Simulation summary

1. wurtzite-derived Zn3WN4: a search for hops corrected in HSE06 (with a learned potential, which alone relaxed some or all structures) HSE06 migration barrier of interstitial Cu along the lowest-energy path 0.525 eV
2. K2(NO2)(NO3) (P1): DFT-r2SCAN shear modulus μ 7 GPa, Young's modulus 17 GPa
3. Cu2CdGeTe2S2 (Fmm2), (113) surface: r2SCAN+rVV10 γ_surf 0.51 J m-2
4. tetragonal beryllium sulfate: DFT-HSE06 calculated energy band gap 9.10 eV
5. TiPtZn2 (Cmcm), (041) face: DFT-r2SCAN WF 4.21 eV
6. Zn2SiO4-III (Pnma): r2SCAN+rVV10 V/N 12.2 A^3/atom [measured: Zn2SiO4 (R-3): volume 12.42 Å³/atom (diffraction)]
7. TbBiTe3 (R3m): DFT-HSE06 (remark: 4f levels left out) calculated energy band gap 1.47 eV
8. Nb4Re (R-3m), (01-12) face: DFT-r2SCAN γ_surf 2.68 J m-2
9. TlNdS2 (R-3m): r2SCAN+rVV10 V/N 27.7 A^3/atom
10. LaCuTeS (P2_1/c), neutral V_{Cu} defect: r2SCAN+rVV10 net magnetic moment of the vacancy supercell relative to the pristine supercell 0.00 μB
11. Al2SiTe (I-42d), Zn_{Al} defect: a hydrogen-like model (on r2SCAN's band mass) (remark: a hydrogen-like estimate) acceptor CTL w.r.t. VBM 0.04 eV, deepest defect energy level (above the VBM or below the CBM, whichever is closer) 0.04 eV
12. Ta4Nb2W3 (I4/mmm), (109) face: DFT-r2SCAN γ_surf 2.80 J m-2
13. Zr5Ge4 (P4_12_12): DFT-r2SCAN shear modulus μ 78 GPa, Young's modulus 196 GPa
14. Ce3Ta2N6 (I4/mmm): DFT-r2SCAN V/N 14.6 A^3/atom
15. IrO3 (R-3c), neutral O vacancy: r2SCAN with the RPA's correction O vacancy formation energy with RPA correction 2.08 eV
16. NbRuB (Pmma): r2SCAN+rVV10 net magnetization 0.00 μ_B/atom
17. Ca2Nb2O7 (Fd-3m): DFT-r2SCAN ΔHf -3.16 eV per atom [measured: Ca2Nb2O7 (P21): formation enthalpy -3346 kJ/mol (298.15 K)]
18. Ba3Au2 (R-3): DFT-PBEsol average surface energy γ_avg of the Wulff particle 0.436 J m-2, surface area fraction of the dominant form on the equilibrium crystal shape 37 %, particle flatness (Wulff model) 1, elongation of the equilibrium crystal habit 1.09, sphericity of the Wulff shape 0.95, formation energy of a 5 nm nanoparticle -0.455 eV per atom
19. DyAg2In (Fm-3m), neutral In vacancy, In-rich: DFT-PBEsol energy of formation 2.59 eV
20. Al2BiSb (I-42d), Mo on Al's site: the study of a defect in HSE06 (with r2SCAN's lattice and size correction) HSE06 donor charge transition level below the conduction band minimum 0.76 eV, HSE06 energy separation between the deepest defect level and the nearest band edge 0.41 eV
21. Nd5Ta2O12 (C2/m): DFT-r2SCAN shear modulus μ 64 GPa, Young's modulus 169 GPa
22. Sc2SiSe (I4_1/amd): r2SCAN+rVV10 ΔHf -1.34 eV per atom
23. Ba2SrAl3N5 (P-1), spin polarization neglected: DFT-r2SCAN density 4.96 g/cm3, atomisation energy per atom 4.92 eV per atom
24. PdSi64 (P-43m), interstitial Fe: the study of a defect in DD-RSH-CAM (with r2SCAN's lattice and size correction) depth of the defect donor level below the conduction band edge (DD-RSH-CAM functional) 0.03 eV, DD-RSH-CAM energy separation between the deepest defect level and the nearer of the VBM and CBM 0.42 eV